We ran r²SCAN+rVV10 on Pt2Te3 in R-3m (at 300 K) (remark: metallic, and in good metals electrons carry most of the heat; the lattice part leaves out scattering by electrons, so may be too high) and found that its charge-carrier thermal conductivity LσT at 300 K calculated with r²SCAN is 27 W m⁻¹ K⁻¹, its κL is 10 W m⁻¹ K⁻¹, its isotope-pure lattice thermal conductivity (LTC) is 10 W m⁻¹ K⁻¹, its phonon thermal conductivity κph in grains of size 100 nm is 6.5 W m⁻¹ K⁻¹, its lattice thermal diffusivity (D_lat) is 6.1 mm²/s, its volumetric specific heat at constant volume is 1.67 MJ/(m³ K) and its heat-capacity-weighted anharmonic linewidth (% of frequency) is 0.46.
We ran r²SCAN+rVV10 on Ba2CaP2 in P21/c (at 300 K) and found that its grain-interior phonon thermal conductivity parallel to a at 100 nm grain size is 0.73 W m⁻¹ K⁻¹, its b-axis κph within one 100 nm crystallite is 0.90 W m⁻¹ K⁻¹ and its intragranular κ_lat along the c axis (grain size 100 nm) is 0.85 W m⁻¹ K⁻¹.
When CaFe2(P2O7)2 in P-1, #2 (at T = 300 K) is calculated with r²SCAN+U, the grain-interior phonon thermal conductivity parallel to a at 100 nm grain size is 2.3 W m⁻¹ K⁻¹, the b-axis κph within one 100 nm crystallite is 2.5 W m⁻¹ K⁻¹ and the intragranular κ_lat along the c axis (grain size 100 nm) is 1.9 W m⁻¹ K⁻¹.
When AgScP2S6 in P-31c, #163 is calculated with r²SCAN and r²SCAN+rVV10, the ε∞ is 6.14, the ionic part of the relative permittivity is 3.89, the refractive index n is 2.48, the birefringence magnitude is 0.517, the sub-bandgap reflectance is 0.181 and the optical polarizability is 32.0 Å³ per formula unit.
When GdScS3 in Pnma is calculated with r²SCAN (remark: without LO-TO splitting), the top zone-centre optical mode is 358 1/cm.
We ran r²SCAN+rVV10 on GeAsS in Pnna, #52 (at T = 300 K) and found that its κL along a is 7.5 W m⁻¹ K⁻¹, its lattice contribution to the b-axis thermal conductivity is 8.0 W m⁻¹ K⁻¹ and its κph ∥ c is 0.98 W m⁻¹ K⁻¹.
When bismuth selenide (Bi3Se4) in R-3m, #166 (at T = 300 K) is calculated with r²SCAN+rVV10, the third-order force as a percentage of the second-order force for classical thermal displacements is 26, the % of heat-carrying phonon scattering from 4ph processes is 8 and the coherences' conductivity κC as a percentage of total lattice thermal conductivity is 19.
We ran r²SCAN+rVV10 on bismuth magnesium selenide (Bi2MgSe4) in R-3m, #166 (at T = 300 K) and found that its median velocity of phonons carrying heat along the best-conducting direction is 1.3 km/s and its median phonon lifetime (heat-carrying modes, κ_max direction) is 9.9 ps.
We ran r²SCAN + SOC on Si2Se in Cmcm, #63 (remark: The undoped crystal's own electrons and holes change the coefficient by 10 μV/K or more up to 10¹⁹ per cm³ at 300 K, up to 10²⁰ at 600 K and up to 10²⁰ at 900 K, and the second set's often at heavier doping and lower temperature too. Those values, of which some even have their sign reversed, hang on the gap, and on giving electrons and holes the same relaxation time. r2SCAN usually makes a gap too narrow. HSE06 gives these bands a gap of 0.50 eV) and found that its intrinsic Scc(300 K) is -228 uV/K, its intrinsic Scc(600 K) is -164 uV/K and its intrinsic Scc(900 K) is -139 uV/K.
We ran r²SCAN on CuMgP4O12 in C2/c, #15 (at T = 600 K) and found that its third-order force as a percentage of the second-order force for classical thermal displacements is 19, its % of heat-carrying phonon scattering from 4ph processes is 27 and its coherences' conductivity κC as a percentage of total lattice thermal conductivity is 53.
When sodium strontium aluminum phosphide (NaSr2AlP3) in C2/m, #12 (at T = 600 K) is calculated with r²SCAN, the third-order force as a percentage of the second-order force for classical thermal displacements is 27, the % of heat-carrying phonon scattering from 4ph processes is 20 and the coherences' conductivity κC as a percentage of total lattice thermal conductivity is 45.
We ran r²SCAN on B20 cobalt monogermanide and found that its average phonon wavenumber is 194 1/cm, its Debye temperature from the first moment of the phonon density of states is 373 K, its largest phonon band gap is 0 1/cm, its ZPVE is 36.1 meV/atom and its cV(298 K) is 0.350 kJ/(kg K). Measurements on it find a Debye temperature of 403 K (calorimetric, T^3 term of the low-temperature heat capacity).